crystal & symmetry & system & lab value & functional & computed VBM–CBM gap [eV] \\
\hline
AgCsH2I4 & I422 & - & - & TPSSh & 1.79 \\
HgTe & P42/mnm & - & HgTe (phase not stated): band gap = 0.0 eV (zero-gap material) & TASK & 0.00 \\
RhCdTlCl6 & P312 & - & - & SCAN+rVV10 & 2.04 \\
Al2GaN3 & P3m1 & -3% [0001] uniaxial strain & Al2GaN3 (alloy, P63mc): band gap = 4.87 eV (film, optical transmittance and reflectance) & LDA (VWN) & 3.06 \\
B2PAs & Pmc21 & +1.2% biaxial strain in the (001) plane & - & MN12-SX & 1.37 \\
BPO4 & F-43m & - & - & HSE06 & 7.76 \\
MgCN2 & R-3m & under biaxial strain of -1% in the (11-20) plane & - & HSE06 & 5.09 \\
Sn2Zn3SeTe4 & R-3m & - & - & r2SCAN+rVV10 & 0.00 \\
YAlN2 & P3m1 & - & - & QSGW & 3.41 \\
Ta2NbZrGe2 & P4mm & - & - & r2SCAN+SOC & 0.00 \\
InAuHf & F-43m & under biaxial strain of +1% in the (001) plane & - & PBE0 & 1.16 \\
Sn5Si2C & P3m1 & pressurized to 4 GPa & - & HSE06 & 0.00 \\
BaLaI5 & C2/c & - & - & HSE06 & 3.25 \\
La2InCuSi2 & P-6m2 & - & - & r2SCAN+D4 & 0.00 \\
TlK4F5 & I4 & - & - & PBEsol & 4.33 \\
BaAgCuZn & R3m & - & - & HSEsol & 0.00 \\